DFT results

orthorhombic TiTeO4 (Cmmm, no. 65) was studied in PBE, where its V/N equals 12.5 Å³ per atom.

Within PBE+D3(BJ), nevskite (bismuth monoselenide) is found to have a V/N of 29.0 Å³ per atom. In experiments on BiSe (Fm-3m), the volume is 26.87 Å³/atom (diffraction).